B3LYP gives Cr substituting for W (CrW) in hexagonal WS2 (sublattice concentration 1/8) (remark: doubtful) a calculated widest gap near the Fermi level of 1.505 eV and a calculated gap between filled and empty levels of 1.505 eV. Experiment gives undoped WS2 (2H, P63/mmc) a band gap of 1.35 eV.
DFT-r2SCAN predicts that H2CdO2 in P-3m1 has a calculated widest gap near the Fermi level of 2.159 eV and a calculated gap between filled and empty levels of 2.159 eV. Experiment gives H2CdO2 (P-3m1) a band gap of 4.45 eV (nanostructure, 40 nm, optical absorption).
DFT-PBEsol gives ordered Sb2Se0.5Te2.5 in P1 a calculated widest gap near the Fermi level of 0.241 eV and a calculated gap between filled and empty levels of 0.241 eV.
PW91 gives S substituting for Te in antifluorite Rb2Te in Fm-3m (1 in 8) a calculated widest gap near the Fermi level of 1.920 eV and a calculated gap between filled and empty levels of 1.920 eV. When undoped Rb2Te (phase not stated) is measured, the band gap is 3.3 eV.
PBE0@PBE gives GaAlAsSb in Pm a calculated widest gap near the Fermi level of 1.483 eV and a calculated gap between filled and empty levels of 1.483 eV.
DFT-HSE06 predicts that In3P2As in P3m1 has a calculated widest gap near the Fermi level of 1.044 eV and a calculated gap between filled and empty levels of 1.044 eV.
r²SCAN+D3(BJ) gives ordered Ge0.5Si0.5O2 in I-4 (with -2% equibiaxial strain applied parallel to (001)) a calculated widest gap near the Fermi level of 5.518 eV and a calculated gap between filled and empty levels of 5.518 eV.
DFT-PBE gives Ba substituting for Y in Y2Si2O7 in P21/m (1 in 8) a calculated widest gap near the Fermi level of 4.978 eV and a calculated gap between filled and empty levels of 0.019 eV.
DFT-PBE predicts that O substituting for N (ON) (site 1 of 2) in beta-Si3N4 (sublattice concentration 1/24) has a calculated widest gap near the Fermi level of 3.955 eV and a calculated gap between filled and empty levels of 0.000 eV. Measurements on undoped Si3N4 (amorphous) find a band gap of 5.0 eV (stoichiometric).
DFT-PBE gives the neutral W self-interstitial (W(i)) in WO3 in P4/mmm (32-atom simulation cell, -1% equibiaxial strain parallel to (001)) (remark: doubtful: the moment doesn't fit the electron count, so bands are partly filled on this k-mesh) a calculated widest gap near the Fermi level of 0.995 eV and a calculated gap between filled and empty levels of 0.000 eV. Experimentally, undoped WO3 (phase not stated) has a band gap of 2.7 eV (indirect, approximate).
DFT (LDA) predicts that Bi substituting for Se (BiSe) in WSSe in P-6m2 (sublattice concentration 1/8) has a calculated widest gap near the Fermi level of 0.400 eV and a calculated gap between filled and empty levels of 0.000 eV. When WSSe (P3m1) is measured, the optical gap is 1.84 eV (film, 1 layer, photoluminescence band centre).
DFT (LDA) predicts that Co substituting for Cr (CoCr) in spinel CdCr2S4 in Fd-3m (doped with 12.5% cobalt) has a calculated widest gap near the Fermi level of 0.226 eV and a calculated gap between filled and empty levels of 0.226 eV. Experiment gives undoped CdCr2S4 (Fd-3m) an optical gap of 1.57 eV (optical absorption edge at room temperature).